Calculated properties

* cubic MnCo₂Rh intermetallic (F4̄3m), (331) slab: r2SCAN meta-GGA γ_surf 2.0 J/m²
* monoclinic aluminum rhodium selenide (Al₂RhSe₅) (P2₁/m): r2SCAN+rVV10 ΔH_f -0.8 eV/atom
* monoclinic HfO(CO₃) (P2₁/c), NM calculation: r2SCAN+rVV10 D_calc 6.01 g/cm3, atomisation energy per atom 6.84 eV/atom
* rhombohedral Hf₂Re₅Al₃ intermetallic (R3̄m): r2SCAN meta-GGA D_calc 14.68 g/cm3, energy relative to competing phases 358 meV/atom, atomisation energy per atom 6.23 eV/atom, DOS at the Fermi level 0.89 per eV per atom
* triclinic barium lanthanum magnesium fluoride (BaLaMgF₇) (P1̄), NM calculation: r2SCAN+U mean atomic volume 15 Å³/atom
* monoclinic manganese iron boride (MnFeB) (C2/m): r2SCAN meta-GGA mean atomic volume 9 Å³/atom
* rhombohedral lanthanum thorium carbide (LaThC) (R3m): r2SCAN+rVV10 D_calc 8.03 g/cm3, energy relative to competing phases 42 meV/atom, atomisation energy per atom 6.35 eV/atom, DOS at the Fermi level 0.62 per eV per atom
* rhombohedral copper molybdenum oxide (CuMoO₂) (R3̄m): r2SCAN+U E(trial's own order) − E(lowest order found, collinear or not) 0.0 meV per magnetic atom, energy gain of noncollinear order at fixed geometry 5.1 meV per magnetic atom, noncollinear stabilization energy relative to the most stable collinear configuration 0.0 meV per magnetic atom, E(lowest coplanar or collinear) − E(noncoplanar) 0.0 meV per magnetic atom, stabilization energy of the lowest collinear or noncollinear state relative to the ferromagnet 38 meV per magnetic atom, magnetisation μ₀M with spins free to rotate 0.00 T
* hexagonal Ti₃Mn₃GeSi₂ (P6̄2m): DFT (PBEsol) modulus of rigidity 118 GPa, elastic modulus (E) 296 GPa
* monoclinic ZrMnP₂S (C2/m): r2SCAN+rVV10 mean atomic volume 16 Å³/atom
* monoclinic ruthenium vanadium oxide (RuV₂O₆) (Pc): r2SCAN+U calculated E_g^dir 0.40 eV
* TmVO3 (Pnma): r2SCAN+U (remark: 4f moments left out) magnetic moment 0.0 μB/atom
* trigonal Cu₃FeGaRh₃O₉ (P3m1): r2SCAN+U+rVV10 incompressibility 197 GPa
* monoclinic Ba₄Zn₃Fe₂Si₃O₁₆ (P2₁): HSE06 hybrid DFT calculated E_g^dir 4.47 eV
* monoclinic terbium trihydride (TbH₃) (C2/m): r2SCAN meta-GGA ΔH_f -0.7 eV/atom
* Ca2TiReO6 (P-1): r2SCAN meta-GGA incompressibility 169 GPa
* tetragonal Cs₂HgSn intermetallic (I4̄c2): r2SCAN meta-GGA ΔH_f -0.3 eV/atom
* La2FeS4 (Fd-3m): r2SCAN+rVV10 calculated band-gap energy 0.1 eV
* orthorhombic manganese aluminum vanadium oxide (Mn₆AlVO₁₆) (Fmmm): r2SCAN+U incompressibility 246 GPa
* trigonal NbVCr₂Al₂ intermetallic (P3̄m1): r2SCAN meta-GGA ΔH_f -0.2 eV/atom
* trigonal magnesium niobate (MgNb₂O₆) (P3): HSE06 hybrid DFT calculated band-gap energy 4.6 eV [experiment: MgNb2O6 (Pbcn): optical gap 4.2 eV (single crystal, 15 K, optical absorption edge)]
* trigonal Hf₂TiNbGa₂ intermetallic (P3̄m1): r2SCAN meta-GGA mean atomic volume 18 Å³/atom
* orthorhombic yttrium indium nitride (Y₂In₃N₅) (Cmc2₁): r2SCAN meta-GGA calculated E_g^dir 1.11 eV
* Cu4SnTe4 (P2/m): r2SCAN+rVV10 D_calc 6.64 g/cm3, energy relative to competing phases 56 meV/atom, atomisation energy per atom 3.41 eV/atom, DOS at the Fermi level 0.33 per eV per atom
* tetragonal K₄Sr₈Nb₅V₇O₃₆ (I4̄m2): r2SCAN meta-GGA calculated band-gap energy 0.2 eV
* monoclinic manganese iron oxide (Mn₃Fe₉O₁₆) (Pm): r2SCAN+U ΔH_f -1.8 eV/atom
* RbPaS3 (Pm-3m): r2SCAN meta-GGA electronic part of the relative permittivity at the r²SCAN level 7.21
* monoclinic MnWSiS₆ (Pm): r2SCAN+rVV10 calculated E_g^dir 0.07 eV
* tetragonal iridium germanide (Ir₆Ge) (I4/mmm): r2SCAN meta-GGA mean atomic volume 15 Å³/atom
* tetragonal strontium ruthenium arsenide (SrRu₂As₂) (I4/mmm): r2SCAN meta-GGA modulus of rigidity 42.6 GPa, elastic modulus (E) 109 GPa
* monoclinic vanadium monoxide (VO) (C2/m): r2SCAN+U site magnetic moment (max.) 1.83 μB, volume magnetization μ_0M 0.00 T, Fermi-level spin polarization magnitude 0.00 %, FM stabilisation energy against the most favourable competing order -279 meV per magnetic atom
* monoclinic CmPS₃ (P2₁/c): r2SCAN+rVV10 D_calc 6.06 g/cm3, atomisation energy per atom 4.65 eV/atom